formula & space group & system & theory & computed band gap [eV] & measured \\
\hline
trigonal Pb$_{2}$SSnTe$_{2}$ & P$\bar{3}$m1, trigonal & - & LDA (VWN) & 0.3 & - \\
rhombohedral Mg$_{2}$Pb$_{3}$S$_{3}$Se$_{2}$ & R$\bar{3}$m, rhombohedral & - & M08-HX & 3.1 & - \\
La2PdPtIn2Ga4 & C222 & - & HSE06 hybrid DFT & 0.0 & - \\
trigonal O$_{3}$Rb$_{2}$Te & P321, trigonal & on the lattice of Cs2TeO3 & HSE06 hybrid DFT & 4.7 & - \\
hexagonal LiO & - & - & DFT (PBEsol) & 2.2 & optical gap = 3.0 eV (powder, 295 K, UV/Vis diffuse reflectance) \\
Rb2HfBr6 & I4/m & - & GW (G0W0 from HSE06) & 5.8 & - \\
tetragonal AlMgNi$_{2}$ & P4/mmm, tetragonal & +1.5% uniaxial strain along [110] & AM05 & 0.0 & - \\
Mg4STe3 & R3m & - & HSE06 hybrid DFT & 2.7 & - \\
tetragonal CrV$_{7}$ & I4/mmm, tetragonal & -1.5% biaxial strain in the (001) plane & r2SCAN-L & 0.0 & - \\
hexagonal Mn$_{5}$Rh & P$\bar{6}$2m, hexagonal & - & r2SCAN meta-GGA & 0.0 & - \\
tetragonal Cd$_{2}$Ru & I4/mcm, tetragonal & on the lattice of RuSn2 & DFT (PBEsol) & 0.0 & - \\
triclinic PdPt$_{2}$S$_{4}$SeTe & P1, triclinic & - & HLE17 & 0.0 & - \\
tetragonal AlCuPtRu & P4$_{2}$/mmc, tetragonal & on the lattice of PtAgCuAl & r2SCAN meta-GGA & 0.0 & - \\
monoclinic F$_{2}$Ge$_{4}$KMg$_{2}$NaO$_{10}$ & C2/m, monoclinic & on the lattice of KNaMg2Si4O10F2 & DFT (PBEsol) & 3.7 & - \\
tetragonal Hf$_{2}$InNb & P4/mmm, tetragonal & - & HSE06 hybrid DFT & 0.0 & - \\
Ba2AgAuO4 & C2/m & - & PBE0+SOC & 2.8 & - \\
rhombohedral SY$_{4}$ & R$\bar{3}$m, rhombohedral & - & r2SCAN meta-GGA & 0.0 & - \\
hexagonal MgMoN$_{2}$ & P6$_{3}$/mmc, hexagonal & - & GW (G0W0 from r2SCAN) & 1.3 & - \\
tetragonal In$_{2}$Te$_{5}$ & I4/m, tetragonal & -3% biaxial strain in the (001) plane & DFT (PBEsol) & 0.4 & - \\
WPd2 & Immm & +2% biaxial strain in the (001) plane & DFT (PBEsol) & 0.0 & - \\
orthorhombic Cl$_{2}$OTe & Pca2$_{1}$, orthorhombic & - & DD-r2SCANH+SOC & 3.9 & - \\
gray tin (Sn) & - & - & revTPSS & 0.0 & band gap = 0.0 eV (α, 300 K) \\
VMo & P4/nmm & 4 + 4 superlattice & HSE06 hybrid DFT & 0.0 & - \\
tetragonal HfN$_{2}$OZr & I4mm, tetragonal & - & HSE06 hybrid DFT & 2.8 & - \\